Computed values

Task: estimate the GGA-PBEsol result for rhombohedral MnZnTe₂ (#160) (remark: not the ground state).
Answer: mean atomic volume 29.2 A^3/atom

Task: estimate the GGA-PBEsol result for rhombohedral SrSc₂B₂O₇ (#155).
Answer: mean atomic volume 16.4 A^3/atom

Task: estimate the GGA-PBEsol result for monoclinic Ga₃Al₂AsSb₄ (#8).
Answer: mean atomic volume 27.6 A^3/atom

Q: What does rev-vdW-DF2 give for wurtzite AlN (#186) (-0.75% [112̄0] uniaxial strain)?
A: The mean atomic volume is 10.5 A^3/atom.
Experimentally, unstrained AlN (P63mc) has a volume of 10.43 Å³/atom (diffraction).

Task: estimate the MACE-MPA-0 (machine-learned potential) result for orthorhombic MnPdPtNi (#47).
Answer: mean atomic volume 14.0 A^3/atom

Q: What does GGA-PBEsol give for trigonal ZnGeN₂ (#156)?
A: The mean atomic volume is 11.5 A^3/atom.
When ZnGeN2 (Pna21) is measured, the volume is 11.40 Å³/atom (diffraction).

Q: What does GGA-PBE give for rhombohedral SnGe₂N₄ (#160)?
A: The mean atomic volume is 11.4 A^3/atom.

Q: What does GGA-PBE give for cubic PdSi (#221) (pressure: 1.5 GPa)?
A: The mean atomic volume is 14.4 A^3/atom.
As measured, PdSi (Pnma) at ambient pressure has a volume of 14.65 Å³/atom (diffraction).